Q: What does DFT (PBEsol) give for BiInSe (space group P3m1)?
A: The lattice parameter a is 4.088 Å, the unit cell dimension c is 22.59 Å, the density is 8.183 g/cm3 and the mean nearest-neighbour distance is 2.971 Å.

Q: What does DFT (r2SCAN) give for C3Ta2V (space group C2/m) (Immm order)?
A: The lattice parameter a is 5.371 Å, the cell length b is 9.288 Å, the unit cell dimension c is 3.101 Å, the density is 11.80 g/cm3 and the mean nearest-neighbour distance is 2.171 Å.

Experimentally, Ga4Mn (Im-3m) has a = 5.596 Å (cubic PtHg4 type, 300 K, powder X-ray diffraction).
Task: estimate the DFT (PBE) result for Ga4Mn (space group Im-3m).
Answer: lattice parameter a 5.611 Å, density 6.276 g/cm3 and mean nearest-neighbour distance 2.430 Å

Q: What does DFT (r2SCAN) give for In2Sb2Se3Te3 (space group Imm2) (-3% uniaxial strain along [001])?
A: The lattice parameter a is 4.318 Å, the cell length b is 5.998 Å, the unit cell dimension c is 21.77 Å, the density is 6.439 g/cm3, the mean nearest-neighbour distance is 2.913 Å and the shortest bond length from Te to its first coordination sphere is 2.998 Å.

Q: What does DFT (PBE) give for AgAl4Cu11 (space group P-4m2) (at 9 GPa)?
A: The lattice parameter a is 3.617 Å, the unit cell dimension c is 14.96 Å, the density is 7.762 g/cm3, the mean nearest-neighbour distance is 2.558 Å, the shortest bond length from Ag to its first coordination sphere is 2.558 Å and the first-shell Ag bond distance (max.) is 2.694 Å.

As measured, BaSe3V (P63/mmc) has a = 6.999, c = 5.862 Å (295 K).
Q: What does DFT-LDA give for BaSe3V (space group P63/mmc) (spins ferromagnetic)?
A: The lattice parameter a is 6.819 Å, the unit cell dimension c is 5.727 Å, the density is 6.124 g/cm3 and the mean nearest-neighbour distance is 2.655 Å.

Q: What does DFT (PBEsol) give for NdSi2Zn2 (space group I4/mmm) (at 2 GPa)?
A: The lattice parameter a is 4.037 Å, the unit cell dimension c is 10.38 Å, the density is 6.505 g/cm3, the mean nearest-neighbour distance is 2.539 Å, the shortest bond length from Zn to its first coordination sphere is 2.472 Å and the first-shell Zn bond distance (max.) is 2.472 Å.

Q: What does DFT (PBEsol) give for Cl6Li2NaRb (space group Pmm2) (at 3 GPa)?
A: The lattice parameter a is 4.737 Å, the unit cell dimension c is 4.506 Å, the density is 2.715 g/cm3, the mean nearest-neighbour distance is 2.508 Å, the shortest bond length from Rb to its first coordination sphere is 3.268 Å and the first-shell Rb bond distance (max.) is 3.355 Å.